DFT results

According to r2SCAN+U, O13 Ra11 V1 (Pm, monoclinic) has an atomic volume of 22.1 Å^3/atom.
At the r2SCAN+rVV10 level, Pd1 Pt5 Th1 U1 (P4/mmm, tetragonal) shows an atomic volume of 18.0 Å^3/atom.
Measurements on Cd1 Ge1 Te4 Tl2 (I-42m) find a volume of 31.08 Å³/atom (175 K, diffraction). According to r2SCAN+rVV10, Cd1 Ge1 Te4 Tl2 (I-42m, tetragonal) has an atomic volume of 31.6 Å^3/atom.
At the r2SCAN level, C1 Nb2 Zn1 (P6<sub>3</sub>/mmc, hexagonal) shows an atomic volume of 14.5 Å^3/atom.
In experiments on K2Ti6O13 (C2/m), the volume is 12.73 Å³/atom (diffraction). According to r2SCAN+rVV10, K2Ti6O13 (Cm) has an atomic volume of 13.5 Å^3/atom.
In the lab, Nb2 S11 Tl4 (P-1) shows a volume of 25.44 Å³/atom (diffraction). At the r2SCAN+rVV10 level, Nb2 S11 Tl4 (C2, monoclinic) shows an atomic volume of 25.1 Å^3/atom.
According to r2SCAN, Nd3O4Cl (Pmma) has an atomic volume of 16.4 Å^3/atom.
At the HSE06 level, beta-Ge3N4 (P63/m) shows an atomic volume of 12.3 Å^3/atom.
At the r2SCAN level, Be4 C1 (I4/mmm, tetragonal) (spin polarisation off) shows an atomic volume of 7.4 Å^3/atom.
At the r2SCAN level, Co3Cu (P63/mmc) shows an atomic volume of 11.0 Å^3/atom.
At the r2SCAN+U level, CuFeF6 (P21/c) shows an atomic volume of 12.2 Å^3/atom.
At the HSEsol level, TlCaI3 (Cmcm) shows an atomic volume of 38.5 Å^3/atom.
In experiments on Sr5Ge3 (I4/mcm), the volume is 32.61 Å³/atom (298 K, diffraction). At the PBE level, Sr5Ge3 (I4/mcm) shows an atomic volume of 33.2 Å^3/atom.
At the r2SCAN+rVV10 level, AgRhF4 (P-421m) shows an atomic volume of 14.2 Å^3/atom.
According to r2SCAN+rVV10, C5 Ta4 V1 (C2/m, monoclinic) has an atomic volume of 10.8 Å^3/atom.
According to r2SCAN, Ag1 Ba1 Cu1 S2 (P4/nmm, tetragonal) has an atomic volume of 20.9 Å^3/atom.
At the r2SCAN+D4 level, CNCl3 (Cmc21) shows an atomic volume of 23.1 Å^3/atom.
At the r2SCAN level, Cu1 Mg2 Mn3 O8 (Cm, monoclinic) shows an atomic volume of 10.3 Å^3/atom.
At the PBE level, Ca2 Mn1 N3 (C2/c, monoclinic) shows an atomic volume of 18.9 Å^3/atom.
At the r2SCAN+U level, Mn1 O8 P2 Sr1 (C2/c, monoclinic) shows an atomic volume of 12.3 Å^3/atom.
According to r2SCAN, Ba2 H4 Pd1 (Pnma, orthorhombic) has an atomic volume of 16.9 Å^3/atom.
At the HSE06 level, Br1 N1 Zn2 (Pna2<sub>1</sub>, orthorhombic) shows an atomic volume of 18.4 Å^3/atom.
At the r2SCAN level, C1 Gd2 Th3 (R-3m, rhombohedral) shows an atomic volume of 29.2 Å^3/atom.
According to r2SCAN+rVV10, Br1 In1 O1 (Pmmn, orthorhombic) has an atomic volume of 21.2 Å^3/atom.